First-principles data

HSE predicts that ordered In0.25Ga0.75As in No. 25 ((010) in-plane biaxial strain of +0.5%) has a wavenumber of the lowest-lying optical phonon at the Brillouin zone centre (negative if imaginary) of 60.57 cm⁻¹.
GGA-PBEsol predicts that HfZrCSe in No. 186 has an elastic stiffness coefficient c33 of 318.7 GPa, an elastic stiffness coefficient c44 of 144.5 GPa, a Hill-averaged Poisson ratio of 0.217, a longitudinal acoustic velocity (polycrystalline average) of 5.859 km s⁻¹, an isotropic aggregate VS of 3.523 km s⁻¹ and a θD from the mean sound velocity of 463.1 K.
r²SCAN gives B2PSb in No. 160 a mean atomic volume of 14.8 Å^3/atom.
GGA-PBEsol gives 6H-zinc(II) sulfide (at p = 3 GPa) (remark: without LO-TO splitting) a maximum zone-center phonon frequency (no LO-TO splitting) of 353 cm⁻¹. As measured, ZnS (F-43m) at ambient pressure has a highest zone-centre phonon of 277 cm⁻¹ (Raman scattering at room temperature).
HSE predicts that PdV in No. 221 has a mean atomic volume of 15.4 Å^3/atom.
LDA gives Mg2IrSi2 in P4/mbm (remark: doubtful: it includes the strain energy of another functional's geometry) a heat of formation of -0.48 eV per atom.
PET-OMat-S (machine-learned potential) predicts that ZrTiPt in No. 129 has an elastic stiffness coefficient c44 of 70.34 GPa, a Hill-averaged Poisson ratio of 0.351, a longitudinal acoustic velocity (polycrystalline average) of 4.478 km s⁻¹, an isotropic aggregate VS of 2.147 km s⁻¹ and a θD from the mean sound velocity of 273.7 K.
r²SCAN+D3(BJ) gives NaZnCl3 in No. 36 a bulk modulus K of 18 GPa.
r²SCAN predicts that AlB2-type hafnium diboride in No. 191 (remark: doubtful: two programs disagree under PBEsol) has an ab-plane electron-phonon resistivity at 300 K of 4.687 uOhm cm, a phonon-limited resistivity along the c axis at 300 K of 5.692 uOhm cm and a λ of 0.134. When HfB2 (P6/mmm) is measured, the resistivity is 10 μΩ cm and the resistivity is 9 μΩ cm (hexagonal).
r²SCAN predicts that NiSi2 in Fm-3m (+2.4% biaxial strain in the (111) plane) has an electron-phonon resistivity at 300 K of 11.7 uOhm cm. When unstrained NiSi2 (Fm-3m) is measured, the resistivity is 50 μΩ cm (approximate value, silicide formed at 750 C).
r²SCAN gives Li3AgSn2O6 in No. 4 a mean atomic volume of 13.5 Å^3/atom.
PET-OMat-S (machine-learned potential) gives Sc2SbSe in No. 166 a heat of formation of -1.25 eV per atom.
LDA predicts that NbMo2Si6 in No. 21 ((001) in-plane biaxial strain of -2%) has a calculated band-gap energy of 0.00 eV.
HSEsol gives NiPtBr6 in No. 148 (remark: not the ground state) a mean atomic volume of 23.8 Å^3/atom.
r²SCAN gives Cd2AlIn3O8 in No. 166 an average electron effective mass of 0.23 m0.
r²SCAN+D3(BJ) predicts that CaCu4In in No. 216 has an electronic DOS in a window of about ±0.2 eV centered on the Fermi energy of 0.443 states/eV per atom.